{"formula": "SnTi3C4", "sg": "#215", "xc": "GFN1-xTB (tight binding)", "remark": "without LO-TO splitting", "maximum zone-center phonon frequency (no LO-TO splitting) [cm^-1]": 694}
{"formula": "1T-NbSe2", "case": "-2% biaxial strain in the (0001) plane", "xc": "PBE+D3(BJ)", "remark": "without LO-TO splitting", "maximum zone-center phonon frequency (no LO-TO splitting) [cm^-1]": 318}
{"formula": "Ge2SeTe", "case": "ultrathin sheet, +2% biaxial strain in its plane", "xc": "DFT-LDA", "m_e* [m0]": 0.16}
{"formula": "Al3YN4", "sg": "#221", "xc": "GGA-PBEsol", "computed minimum direct band gap [eV]": 1.408}
{"formula": "MoSSe", "case": "ultrathin sheet, -2% biaxial strain in its plane", "xc": "GGA-PBEsol", "average nearest-neighbor distance [angstrom]": 2.423, "thickness excluding van der Waals radii [angstrom]": 3.272, "shortest bond length from Se to its first coordination sphere [angstrom]": 2.502, "longest Se bond length in the first coordination shell [angstrom]": 2.502}
{"formula": "CuPt-ordered GaInSb2", "sg": "#160", "xc": "DFT-LDA", "atomic volume [A^3/atom]": 31.1}
{"formula": "Ti2Zr3N5", "sg": "#12", "xc": "r2SCAN meta-GGA", "atomic volume [A^3/atom]": 11.1}
{"formula": "MoHfCN", "sg": "#174", "case": "at 8 GPa", "xc": "r2SCAN meta-GGA", "computed energy band gap [eV]": 0.00}
{"formula": "SnSiO4", "sg": "#47", "case": "at 20 GPa", "xc": "HSE06@PBE", "computed energy band gap [eV]": 4.66}
{"formula": "Sn5Pb5S6Te4", "sg": "#8", "case": "+2.4% biaxial strain in the (100) plane", "xc": "GGA-PBEsol", "longest Te bond length in the first coordination shell [angstrom]": 3.439, "out-of-plane strain normal to (100) [%]": -0.452}
{"formula": "W2NbTa2C5", "sg": "#166", "case": "at 5 GPa", "xc": "GGA-PBEsol", "ΔV/V_0 [%]": -1.352}
{"formula": "NbCuKN2", "sg": "#115", "xc": "PET-OMat-S (machine-learned potential)", "E_f [eV atom⁻¹]": -0.25}
{"formula": "ZrSi", "sg": "#65", "xc": "MACE-MPA-0 (machine-learned potential)", "atomic volume [A^3/atom]": 18.2, "expt.": "ZrSi (Cmcm): volume = 17.49 Å³/atom (diffraction)"}
{"formula": "BaHgO2", "sg": "R-3m", "case": "+0.8% uniaxial strain along [1-100]", "xc": "DFT-LDA", "m_e* [m0]": 0.54}
{"formula": "SnHfO4", "sg": "#65", "case": "+1.2% uniaxial strain along [001]", "xc": "GLLB-SC", "computed energy band gap [eV]": 4.82}
{"formula": "alpha-Bi2Se3", "xc": "PET-OMat-S+D3(BJ) (machine-learned potential)", "atomic volume [A^3/atom]": 28.4, "expt.": "volume = 28.38 Å³/atom (diffraction)"}